Calculated properties

Crystal	Space group	Functional	Remark	Computed energy gap [eV]	observed
C7H4CuN4O3	P-1	hybrid DFT (HSE06)	-	2.49	-
LiCoGeO4	Imma	r2SCAN+U	-	3.07	-
RbLiCdO2	C2/m	hybrid DFT (HSE06)	-	2.64	-
RbZn2(BO3)Br2	R32	hybrid DFT (HSE06)	-	5.37	optical gap 5.79 eV (UV absorption edge)
Hf5Te4	I4/m	hybrid DFT (HSE06)	-	0.00	-
KCoTiS3	P2_1/m	hybrid DFT (HSE06)	-	0.88	-
Pd3Se2	C2/c	hybrid DFT (HSE06)	-	0.00	-
PrSI	R-3m	hybrid DFT (HSE06)	4f levels left out	3.28	-
CaLaRh2Ga4	Amm2	DFT (r2SCAN)	-	0.00	-
NbV6Mo12	P-1	DFT (r2SCAN)	-	0.00	-
CaPd2Sb	R-3m	DFT (r2SCAN)	-	0.00	-
CoC8O4F4·4H2O	P-1	hybrid DFT (HSE06)	-	4.03	-
C26H36Cd2N2S6	P-1	hybrid DFT (HSE06)	-	3.57	-
Cs2SbBr6Cl	Fm-3m	hybrid DFT (HSE06)	-	0.85	-
Ti2ON2	P1	hybrid DFT (HSE06)	-	2.04	-
Na3YF7	Cm	hybrid DFT (HSE06)	-	0.00	-